{"compound": "tungsten trisulphide (WS₃)", "space_group": "P4̄2₁m, tetragonal", "system": "at a pressure of 1 GPa", "method": "HSE06 hybrid DFT", "calculated minimum direct band gap [eV]": 1.533}
{"compound": "cubic lead hafnate", "method": "MS2", "calculated minimum direct band gap [eV]": 2.447, "lab value": "PbHfO3 (perovskite, Pbam): band gap 3.4 eV (optical measurement)"}
{"compound": "tungsten molybdenum sulfide (W₂MoS₆)", "space_group": "P3m1, trigonal", "method": "PBE0@PBE", "calculated minimum direct band gap [eV]": 2.869}
{"compound": "indium aluminum oxide (InAlO₃)", "space_group": "R3c, rhombohedral", "system": "(0001) in-plane biaxial strain of -1%", "method": "GLLB-SC", "calculated minimum direct band gap [eV]": 4.717}
{"compound": "PbAsO₃", "space_group": "Fm3̄m, cubic", "system": "at a pressure of 2 GPa", "method": "HSE06@PBE", "calculated minimum direct band gap [eV]": 2.081}
{"compound": "PZT 50/50 (Pb₂ZrTiO₆)", "space_group": "R3m, rhombohedral", "method": "PBE0", "calculated minimum direct band gap [eV]": 5.003}
{"compound": "Ge₃N₂O₃", "space_group": "Cmc2₁, orthorhombic", "method": "AM05", "calculated minimum direct band gap [eV]": 1.474}
{"compound": "TiSi3C4", "space_group": "P3m1", "method": "DFT (PBE)", "calculated minimum direct band gap [eV]": 1.111}
{"compound": "rock-salt rubidium bromide", "space_group": "Fm3̄m, cubic", "method": "r2SCAN meta-GGA", "calculated minimum direct band gap [eV]": 4.887, "lab value": "band gap 7.4 eV (rocksalt)"}
{"compound": "Mg₄As₂O₉", "space_group": "P3̄, trigonal", "system": "at a pressure of 4 GPa", "method": "HSE03", "calculated minimum direct band gap [eV]": 2.903}
{"compound": "cesium sodium fluoride (CsNaF₂)", "space_group": "R3̄m, rhombohedral", "method": "HSE06@PBE", "calculated minimum direct band gap [eV]": 7.521}
{"compound": "Ga4TeSeS2", "space_group": "Pm", "method": "HSE06@PBE", "calculated minimum direct band gap [eV]": 2.139}